Computed values

brownmillerite Sr2In2O5 (Ima2) by r2SCAN+rVV10 -> volume per atom 15.4 Å³ per atom [measured: volume = 15.46 Å³/atom (diffraction)]
Ga7AlNb8O32 (Cm, monoclinic) by r2SCANh -> volume per atom 12.2 Å³ per atom
CuScS2 (Pnma, orthorhombic) by r2SCAN -> volume per atom 18.2 Å³ per atom [measured: CuScS2 (P3m1): volume = 18.40 Å³/atom (diffraction)]
K3AuSn4 (Pmmn, orthorhombic) by r2SCAN -> volume per atom 36.3 Å³ per atom
Ba3Hf2O7 (I4/mmm, tetragonal) by r2SCAN+rVV10 -> volume per atom 15.7 Å³ per atom
LaIr3Al2 (P6/mmm, hexagonal) by r2SCAN -> volume per atom 17.5 Å³ per atom
γ-CuBr (F-43m) by r2SCAN -> volume per atom 22.6 Å³ per atom [measured: volume = 23.09 Å³/atom (diffraction)]
Mg2SeS (P-4m2) by HSE06 -> volume per atom 24.5 Å³ per atom
NaGeSbO5 (C2/c, monoclinic) by r2SCAN -> volume per atom 12.3 Å³ per atom [measured: volume = 12.40 Å³/atom (diffraction)]
CuAu-ordered GaAlAs2 (P-4m2, tetragonal) by r2SCAN+rVV10 -> volume per atom 22.6 Å³ per atom
orthorhombic silicon(IV) sulfide by r2SCAN+rVV10 -> volume per atom 24.3 Å³ per atom [measured: volume = 24.96 Å³/atom (diffraction)]
Hf8Zr4CN7 (R3m, rhombohedral), ISPIN = 1 by r2SCAN -> volume per atom 14.2 Å³ per atom
Hf4CuN2 (Cmcm, orthorhombic) by r2SCAN -> volume per atom 14.6 Å³ per atom
InAsSe (P3m1, trigonal) by r2SCAN -> volume per atom 28.8 Å³ per atom
BiV3O9 (C2), no spin by r2SCAN -> volume per atom 15.1 Å³ per atom
LiAlGeSe4 (I-4, tetragonal) by r2SCAN+rVV10 -> volume per atom 24.3 Å³ per atom
Ca2SiS4 (Pnma) by r2SCAN -> volume per atom 24.7 Å³ per atom
VTcOF5·4H2O (P21, monoclinic) by r2SCAN+U+rVV10 -> volume per atom 8.8 Å³ per atom
L12 LuAl3 by r2SCAN -> volume per atom 18.0 Å³ per atom
NaSmO2 (R-3m) by r2SCAN -> volume per atom 14.7 Å³ per atom
Ba2Zn3Ge5 (Ibam, orthorhombic) by r2SCAN -> volume per atom 22.2 Å³ per atom
Mg4Cu (I4/m, tetragonal) by r2SCAN -> volume per atom 19.4 Å³ per atom
Fe4Co (I4/m, tetragonal) by r2SCAN -> volume per atom 11.5 Å³ per atom
Zr8Si7O28(AsO4) (I-4) by PBE0 -> volume per atom 9.9 Å³ per atom
Au12ZnIn3 (Pmm2, orthorhombic) by r2SCAN -> volume per atom 18.0 Å³ per atom
PrInS2 (R-3m, rhombohedral) by r2SCAN+rVV10 -> volume per atom 27.7 Å³ per atom
diarsenic pentaselenide (P-1, triclinic) by r2SCAN -> volume per atom 32.4 Å³ per atom
Cu3Au-type Pt3Ge by r2SCAN -> volume per atom 15.2 Å³ per atom
VIn17Al18P36 (Pm, monoclinic) by PBEsol -> volume per atom 22.6 Å³ per atom
Th2Ir5B4 (Fmmm, orthorhombic) by r2SCAN -> volume per atom 14.3 Å³ per atom
AgAuSe (C2/m, monoclinic) by r2SCAN -> volume per atom 23.0 Å³ per atom
ZrTi2S (Cmcm, orthorhombic) by r2SCAN -> volume per atom 16.4 Å³ per atom